Q: What does HSE06 give for Ga2Al2P3Sb (R3m, rhombohedral) (shear strain of +6.75% between the [0001] and [1-100] directions) (remark: without LO-TO splitting)?
A: The highest Γ-point phonon frequency is 451 cm-1.

Task: estimate the PBE0 result for Ba4Cd2BiAs3 (Cm).
Answer: mean atomic volume 35 Å^3/atom

Task: estimate the HSE06 result for Ta2WCu (Fm-3m, cubic).
Answer: computed electronic band gap 0.0 eV

Task: estimate the SevenNet-0 (machine-learned potential) result for TiIrRuSn (I-4m2, tetragonal) (remark: doubtful: it relaxed to a cell whose proportions differ from the given one's by over 8%).
Answer: ΔE_f -0.6 eV/atom

Task: estimate the HISS result for GeSi3 (C2/m, monoclinic).
Answer: computed electronic band gap 1.3 eV

Task: estimate the r2SCAN+rVV10 result for Au3Ni (P63/mmc, hexagonal).
Answer: mean atomic volume 16 Å^3/atom

Task: estimate the HLE16 result for 3R-WS2 (R3m) (-1.2% biaxial strain in the (0001) plane).
Answer: computed smallest direct gap 1.850 eV
Measurements on unstrained WS2 (3R, R3m) find a smallest direct gap of 2.06 eV (77 K, A exciton transition energy, exciton binding not added).

Q: What does GGA-PBEsol give for NbNi3 (Pm-3n, cubic)?
A: The mean atomic volume is 12 Å^3/atom.
In experiments on NbNi3 (Pmmn), the volume is 12.32 Å³/atom (diffraction).

Q: What does GGA-PBEsol give for MgHfCu4 (F-43m, cubic)?
A: The near-Fermi-level density of states (DOS, window half-width ≈ 0.2 eV) is 0.351 states/eV per atom, the isotropic shear modulus μ (Hill approximation) is 66.93 GPa, the modulus of elasticity (Hill average) is 172.4 GPa, the stiffness matrix element C11 is 206.1 GPa, the stiffness matrix element C12 is 100.2 GPa and the stiffness matrix element C44 is 78.30 GPa.

Q: What does HSE06 give for Pb2CdS2Se (P3m1, trigonal)?
A: The mean atomic volume is 25 Å^3/atom.

Q: What does GGA-PBEsol give for Ga2AlN2P (P3m1, trigonal)?
A: The bulk elastic modulus is 131 GPa.

Q: What does GGA-PBEsol give for InGa3AlAs2Sb3 (Cm, monoclinic) (under 6 GPa)?
A: The lowest optical phonon frequency at Γ (imaginary shown as negative) is 25.63 cm-1.

Task: estimate the optB86b-vdW result for SnGe7 (P-4m2, tetragonal).
Answer: ΔE_f 0.0 eV/atom

Q: What does SevenNet-0 (machine-learned potential) give for CdHg3S3Se (R3m, rhombohedral)?
A: The stiffness matrix element C44 is 10.18 GPa, the ν_VRH is 0.380, the polycrystalline longitudinal sound velocity is 3.080 km/s, the speed of sound (shear waves, polycrystal) is 1.356 km/s and the Debye temperature derived from elastic moduli is 150.4 K.

Q: What does GGA-PBEsol give for Pb2SeTe (R-3m, rhombohedral) (ε_biax = -1.5% in the (0001) plane)?
A: The mean atomic volume is 30 Å^3/atom.

Task: estimate the rVV10 result for LiYCl4 (C2/m) (remark: doubtful).
Answer: orientationally averaged effective hole mass (harmonic average) 1.602 mₑ

Task: estimate the r2SCAN+D3(BJ)-ATM result for Cs3RbLi2P2 (Pm, monoclinic).
Answer: mean clamped-ion dielectric constant 5.452 and directionally averaged long-wavelength refractive index 2.335

Task: estimate the HSEsol result for Ti3NiCu8 (P-3m1, trigonal).
Answer: mean atomic volume 13 Å^3/atom

Q: What does HSEsol give for ω-Nb (P6/mmm) (-1.5% uniaxial strain along [1-100]) (remark: without LO-TO splitting)?
A: The highest Γ-point phonon frequency is 214 cm-1.

Q: What does GGA-PBEsol give for Sc4SnO8 (C2/m, monoclinic)?
A: The isotropic shear modulus μ (Hill approximation) is 52.35 GPa, the modulus of elasticity (Hill average) is 136.1 GPa, the ν_VRH is 0.300, the polycrystalline longitudinal sound velocity is 6.503 km/s and the speed of sound (shear waves, polycrystal) is 3.475 km/s.

Q: What does HSE06 give for LiSbO2 (C2/c, monoclinic)?
A: The computed electronic band gap is 3.2 eV.

Q: What does PET-OMAD-S (machine-learned potential) give for CsNaY2Se4 (P-6m2, hexagonal)?
A: The ΔE_f is -1.7 eV/atom.

Q: What does SevenNet-l3i5 (machine-learned potential) give for Ru2CuAl3 (P4/mmm) (remark: without LO-TO splitting)?
A: The highest Γ-point phonon frequency is 387 cm-1.

Q: What does SevenNet-0 (machine-learned potential) give for KAgGa2S4 (I-42m, tetragonal)?
A: The mean atomic volume is 25 Å^3/atom.

Task: estimate the GGA-PBEsol result for ZnSi (P21/m, monoclinic).
Answer: mean atomic volume 17 Å^3/atom

Q: What does r²SCAN give for rhenium triboride (R-3m, rhombohedral)?
A: The lattice parameter along the a axis is 5.167 Å, the c-axis length is 9.396 Å, the crystal density is 10.03 g cm⁻³ and the avg. NN distance r_NN is 1.832 Å.

Task: estimate the HSE06 result for Sr2Au (Pnnm, orthorhombic).
Answer: near-Fermi-level density of states (DOS, window half-width ≈ 0.2 eV) 0.550 states/eV per atom, isotropic shear modulus μ (Hill approximation) 10.56 GPa, modulus of elasticity (Hill average) 27.12 GPa, ν_VRH 0.283, polycrystalline longitudinal sound velocity 2.689 km/s and speed of sound (shear waves, polycrystal) 1.478 km/s

Task: estimate the HSE06 result for Al3Zn5P4 (Cm, monoclinic).
Answer: mean atomic volume 17 Å^3/atom

Task: estimate the optB88-vdW result for ZrSnS3Se (P3m1, trigonal).
Answer: lowest optical phonon frequency at Γ (imaginary shown as negative) 26.63 cm-1

Q: What does r²SCAN give for BaCaAgBi (F-43m, cubic)?
A: The lowest optical phonon frequency at Γ (imaginary shown as negative) is 53.94 cm-1.

Task: estimate the HSE06 result for CdZn3S4 (R3m, rhombohedral) (under 6 GPa).
Answer: computed electronic band gap 2.9 eV
In the lab, Cd0.25Zn0.75S (alloy, P63mc) shows a band gap of 3.2 eV (film, optical absorption).

Task: estimate the HSE06 result for SrZnGaN (P4/nmm, tetragonal).
Answer: computed electronic band gap 0.0 eV